Task: estimate the HSE result for BaPbTi₂O₆ in No. 44 (remark: doubtful: it includes the strain energy of another functional's geometry).
Answer: energy of mixing from BaTiO3 and PbTiO3 in the Amm2 structure 1.728 meV/atom

Q: What does WC give for the Cd_Ga defect in luzonite-type In₀.₂₅Ga₀.₇₅As (sublattice concentration 1/12) (remark: doubtful: it includes the strain energy of another functional's geometry)?
A: The substitution energy is 0.87 eV.

Task: estimate the GGA-PBE result for PtNiAlAs in No. 31.
Answer: lattice constant a 3.703 Å, lattice constant b 5.554 Å, lattice constant c 5.914 Å, density 9.713 g/cm³, mean distance to the nearest neighbour 2.464 Å and shortest distance between two atoms 2.441 Å

Q: What does r²SCAN give for the (100) Pt2Mo-type VNi₂ surface in No. 71 (thickness t = 7.5 Å)?
A: The surface energy is 2.86 J/m².

Task: estimate the GGA-PBE result for the (001) rutile MgF₂ surface in No. 136 (thickness t = 6.2 Å).
Answer: electron affinity 2.14 eV

Task: estimate the GGA-PBEsol result for the (110) NaBi surface in No. 123 (thickness t = 14.4 Å).
Answer: work function 3.14 eV

Task: estimate the GGA-PBE result for C₃Si₅ in No. 160.
Answer: formation energy 0.21 eV per atom

Q: What does PBE0 give for Hg substituting for Ga in β-GaS in P63/mmc (6.25% Hg) (remark: doubtful)?
A: The calculated widest gap near the Fermi level is 1.845 eV, the net spin moment of the cell is 0.500 μB and the largest spin moment on one atom is 0.066 μB.
When undoped GaS (P63/mmc) is measured, the band gap is 2.5 eV.

Q: What does GGA-PBE give for the (010) BaLaBi surface in No. 44 (thickness t = 7.8 Å)?
A: The work function is 2.66 eV.

Q: What does GGA-PBEsol give for the neutral Oᵢ defect in L10 PdPt (supercell of 32 atoms) (remark: doubtful)?
A: The density of states within about 0.4 eV of the Fermi level is 1.375 states/eV per atom.

Task: estimate the MS2 result for K2NiF4-type Rb₂CdCl₄.
Answer: hole mass (harmonic mean over directions) 0.785 m_e

Task: estimate the PET-MAD-S 1.6+D3(BJ) (machine-learned potential) result for a free-standing 2D crystal of ordered SnS₀.₅Se₁.₅ in No. 6 (number of layers: 2).
Answer: cleavage energy 0.31 J/m²

Q: What does DFT-LDA give for a sheet of Sn2S3Se?
A: The ionization energy is 6.34 eV.

Task: estimate the GGA-PBE result for the (100) surface of MgCd2Zn3O6 in C2 (5.1 Å film).
Answer: ionization energy 5.53 eV

Q: What does PBE+D3(BJ) give for Sn4S5Se3 in Pm?
A: The volume is 23.6 Å³ per atom.

Q: What does GGA-PBE give for NbW₄ in No. 166?
A: The formation energy is -0.06 eV per atom.

Task: estimate the PBE+D3(BJ) result for a sheet of GaNbS2Se2 in Pm (1 layer).
Answer: cleavage energy 0.41 J/m²

Task: estimate the PBE+D3(BJ) result for the (010) ordered Sb₂Se₀.₅Te₂.₅ surface in No. 12 (thickness t = 8.5 Å).
Answer: calculated band gap 0.62 eV

Task: estimate the GGA-PBEsol result for the (100) Ga₂InAsSb₂ surface in No. 119 (thickness t = 5.5 Å).
Answer: mean distance to the nearest neighbour 2.765 Å, distance between the film's outermost nuclei 3.834 Å and shortest distance between two atoms 2.610 Å

Q: What does GGA-PBEsol give for the Sr_La defect (site 2 of 2) in LiLa₄AuO₈ in No. 65 (sublattice concentration 1/8) (remark: doubtful: the moment doesn't fit the electron count, so bands are partly filled on this k-mesh)?
A: The net spin moment of the cell is 0.814 μB and the largest spin moment on one atom is 0.052 μB.

Task: estimate the GGA-PBEsol result for Pd₃PtGe₂Si₂ in No. 6.
Answer: density 9.732 g/cm³, mean distance to the nearest neighbour 2.461 Å, lattice constant a 5.672 Å, lattice constant b 3.530 Å, lattice constant c 6.100 Å and β of the conventional cell 90.01 °

Q: What does DFT-LDA give for the Ge_Ga defect (site 3 of 4) in ordered GaTe₀.₂₅Se₀.₅S₀.₂₅ in No. 156 (sublattice concentration 1/16) (remark: doubtful)?
A: The net spin moment of the cell is 0.000 μB and the largest spin moment on one atom is 0.000 μB.

Task: estimate the PBE0 result for the (112̄0) ordered Cd₀.₆Hg₀.₄S₀.₈Se₀.₂ surface in No. 160 (thickness t = 8.5 Å).
Answer: calculated smallest direct gap 2.649 eV

Task: estimate the GGA-PBEsol result for the Se_As defect in K₃As in No. 194 (sublattice concentration 1/6).
Answer: lattice constant a 5.767 Å, lattice constant c 10.28 Å, mean distance from the doped site to its 11 nearest neighbours 3.629 Å and change in volume per atom 1.378 %

Q: What does PBE+D3 give for the (112̄0) Ga₂CO surface in No. 156 (thickness t = 8.3 Å) (remark: doubtful)?
A: The density of states within about 0.2 eV of the Fermi level is 0.091 states/eV per atom.

Q: What does GGA-PBE give for the (110) surface of cubic KBH4 in F-43m (7.1 Å film)?
A: The calculated smallest direct gap is 5.018 eV.

Q: What does SevenNet-l3i5 (machine-learned potential) give for ordered Ba₀.₂₅Sr₀.₂₅Ca₀.₅NbO₃ in No. 107 (remark: doubtful: the cell and its end members may not have kept one structure)?
A: The energy of mixing from BaCaNb2O6 and SrCaNb2O6 in the P4mm structure is -0.042 meV/atom.

Q: What does PBE+D3(BJ) give for the Sb_S defect (site 1 of 4) in Sn₃PtS₈ in No. 2 (sublattice concentration 1/16) (remark: doubtful: the moment doesn't fit the electron count, so bands are partly filled on this k-mesh)?
A: The calculated widest gap near the Fermi level is 0.228 eV and the calculated gap between filled and empty levels is 0.000 eV.

Task: estimate the HSE06@PBE result for a free-standing 2D crystal of 3R-MoS₂ (layer count 1).
Answer: ionization energy 6.03 eV
As measured, MoS2 (2H monolayer, P63/mmc) has an ionisation energy of 6.02 eV (monolayer, UPS).

Task: estimate the GGA-PBEsol result for Sn substituting for In in InGaAlP3 in P3m1 (1 in 4) (remark: doubtful: it includes the strain energy of another functional's geometry).
Answer: substitution energy 1.02 eV

Q: What does DFT-LDA give for the (010) surface of BaSnS2 in P21/c (5.9 Å film)?
A: The calculated band gap is 1.96 eV.
As measured, bulk BaSnS2 (monoclinic, P21/c) has a band gap of 2.4 eV.

Q: What does PET-MAD-S 1.6 (machine-learned potential) give for HgZnS2 in P3m1?
A: The lowest optical phonon at the zone centre (negative if imaginary) is 37.71 cm⁻¹.